PBE+D3(BJ) run on hexagonal TiSSe (space group #186) finished: mean atomic volume = 19.7 A^3/atom
CHGNet 0.3.0 (machine-learned potential) run on rhombohedral ordered Sn₀.₂₅Si₀.₇₅ (space group #160), uniaxial strain ε = -3% along [0001] finished: mean atomic volume = 23.8 A^3/atom
GGA-PBE run on tetragonal Lu₂ScNi₂ (space group #127) finished: mean atomic volume = 19.6 A^3/atom
AM05 run on δ′-NbN, starting model isostructural with NiAs finished: mean atomic volume = 10.8 A^3/atom [measured: volume = 10.55 Å³/atom (diffraction)]